Computed values

Compound & Space group & System & Method & Volume [Å³ per atom] & experiment \\
\hline
orthorhombic ordered Sn$_{0.75}$Si$_{0.25}$ & Imm2 & at a pressure of 1 GPa & SOGGA & 30 & - \\
monoclinic Ag$_2$AlBiO$_4$ & P2/m & - & PBEsol & 14 & - \\
monoclinic Co$_2$PdPtFe$_8$ & C2/m & - & PBEsol & 12 & - \\
Cd2Hg2Te3S & P1 & - & mBEEF & 33 & - \\
CrB-type TaB & - & under biaxial strain of -0.5% in the (001) plane & SOGGA & 11 & unstrained TaB (Cmcm): volume = 11.21 Å³/atom (diffraction) \\
orthorhombic CrMoB$_2$ & Amm2 & - & SevenNet-0 (machine-learned potential) & 9 & - \\
rhombohedral Sn$_2$Pb$_3$Se$_2$Te$_3$ & R$\bar{3}$m & - & PET-OMat-S (machine-learned potential) & 32 & - \\
TiAg8 & I4/mmm & - & EAM (force field) & 17 & - \\
monoclinic V$_3$W$_6$Mo$_2$ & C2/m & - & PET-OMat-S (machine-learned potential) & 15 & - \\
hexagonal Na$_3$Eu$_3$Sb$_2$Bi & P$\bar{6}$2m & - & revM06 & 31 & - \\
trigonal Sb$_3$AlN$_2$As$_2$ & P3m1 & - & MACE-MPA-0 (machine-learned potential) & 23 & - \\
AgCu & P4/mmm & -1% uniaxial strain along [100] & r2SCAN & 14 & - \\